| crystal | space group | functional | result | observed |
|---|---|---|---|---|
| Ruddlesden-Popper Sr₃Cr₂O₇ | - | DFT (PBE) | bulk elastic modulus 143 GPa | - |
| Se₆I₂ | C2 | r²SCAN+rVV10 | heat of formation 0.04 eV atom⁻¹ | - |
| BaCoF4 | Cmc21 | r²SCAN+U | density ρ 5.04 g/cc; energy above the lowest-energy combination of other phases -7 meV/atom | density 4.98 g/cm³ (single crystal) |
| ZrGeTe | Pnma | r2SCAN meta-GGA | volume 22.0 Å3/atom | ZrGeTe (P4/nmm): volume 21.42 Å³/atom (diffraction) |